DFT results

MgCuO2 (magnesium copper oxide) [P-6m2]
functional: MACE-MPA-0 (machine-learned potential)
energy relative to the Pm phase: -76.55 meV per atom

CdZnO2 [P-4m2], -0.5% biaxial strain in the (100) plane
functional: PBEsol
strain energy: 0.412 meV per atom
mean in-plane normal stress in the tension-positive convention: -0.888 GPa

antifluorite rubidium sulfide
functional: PBE
low-frequency dielectric constant: 6.5

Ga3In9S5Se6Te [P31m], -3% biaxial strain in the (0001) plane
functional: PET-OMAD-S+D3(BJ) (machine-learned potential)
volume per atom: 24.6 Å³ per atom

InGaAl4Sb6 (indium gallium aluminum antimonide) [P3m1], -0.8% biaxial strain in the (0001) plane
functional: PBE
volume per atom: 30.8 Å³ per atom

V3SeI7 [P63mc], at 2 GPa
functional: PBEsol
calculated bandgap: 0.17 eV

cubic SrZrO3 [Pm-3m]
functional: LDA
νH: 0.258
polycrystalline longitudinal sound velocity: 7.575 km/s
transverse elastic wave velocity in the polycrystal: 4.324 km/s
θD from elastic constants: 596.1 K
experimental value: SrZrO3 (Pnma): Poisson's ratio = 0.25

Rh-Cd-Sn compound Rh2CdSn [Fm-3m], at 2.5 GPa
functional: PBEsol
a-axis length: 6.335 Å
theoretical density: 11.41 g/cm3
mean distance to the closest neighbouring atom: 2.743 Å
min. Rh–1NN distance: 2.743 Å
longest Rh–X distance (X = first-shell neighbor): 2.743 Å
relative volume variation: -1.344 %

ScBN2 [Pmmn]
functional: PBE
calculated bandgap: 0.00 eV

Ba3SrNb2O9 (barium strontium niobium oxide) [P63/mmc]
functional: HSE06@PBE
calculated direct gap Eg,dir: 5.249 eV

TaRuO4 (tantalum ruthenium oxide) [P21/c]
functional: vdW-DF-cx
remark: doubtful
electronic DOS in a window of about ±0.4 eV centered on the Fermi energy: 0.530 states/eV per atom
spin polarization near the Fermi level: -45.23 %

L12 GeNi3 [Pm-3m]
functional: AM05
volume per atom: 11.0 Å³ per atom

Ru4PdNi3Si4 (ruthenium palladium nickel silicide) [Pm]
functional: PET-OMat-S (machine-learned potential)
E_form: -0.44 eV atom⁻¹

CoCu2In [P2/m], on the lattice of CoCu2Al
functional: PBE
mean distance to the closest neighbouring atom: 2.481 Å
mean In-site bond distance (CN = 14): 2.677 Å

Li3WCl6 (lithium tungsten chloride) [Fm-3m]
functional: PBE
calculated bandgap: 0.00 eV

Li2MgGa [P63/mmc]
functional: PET-MAD-S 1.6 (machine-learned potential)
G_Hill: 13.96 GPa
E_Hill: 36.52 GPa
second-order elastic constant C11: 73.71 GPa
second-order elastic constant C12: 36.63 GPa
second-order elastic constant C13: 3.17 GPa
second-order elastic constant C33: 61.61 GPa

ThCr2Si2-type Ir2Si2Y, at 9 GPa
functional: LDA
remark: doubtful
min. Si–1NN distance: 2.319 Å
longest Si–X distance (X = first-shell neighbor): 2.349 Å

WMo3Ru12 [Pmm2], -1% uniaxial strain along [001]
functional: PET-OMat-S (machine-learned potential)
strain energy: 1.099 meV per atom
axial stress under uniaxial loading (tensile positive): -2.436 GPa

Co-Ni-Cu compound CoNi2Cu [P-6m2]
functional: PET-OMat-S (machine-learned potential)
G_Hill: 80.76 GPa
E_Hill: 211.0 GPa
second-order elastic constant C11: 304.3 GPa
second-order elastic constant C12: 142.2 GPa
second-order elastic constant C13: 101.3 GPa
second-order elastic constant C33: 334.8 GPa

Cl6CsKTe [F-43m], +1% uniaxial strain along [110]
functional: PBE
theoretical density: 2.876 g/cm3
mean distance to the closest neighbouring atom: 2.820 Å
min. Cl–1NN distance: 2.561 Å
longest Cl–X distance (X = first-shell neighbor): 2.563 Å
average Poisson strain: -0.281 %

h-magnesium oxide [P63/mmc], +1.5% uniaxial strain along [0001]
functional: rigid-ion Morse (force field)
volume per atom: 11.4 Å³ per atom
experimental value: unstrained MgO (Fm-3m): volume = 9.35 Å³/atom (300 K, diffraction)

Ge6SiO8 [P63mc]
functional: PBE
remark: doubtful
electron effective mass m*: 0.54 m₀

rock-salt lead telluride [Fm-3m], -2% biaxial strain in the (001) plane
functional: PBEsol
theoretical density: 8.643 g/cm3
mean distance to the closest neighbouring atom: 3.157 Å
min. Te–1NN distance: 3.157 Å
longest Te–X distance (X = first-shell neighbor): 3.226 Å
εzz (z normal to the (001) plane): 0.137 %
experimental value: unstrained PbTe (altaite, Fm-3m): density = 8.16 g/cm³ (293 K)

Fe2Co3Ni3 [P-4m2], -1% biaxial strain in the (001) plane
functional: PBE
calculated bandgap: 0.00 eV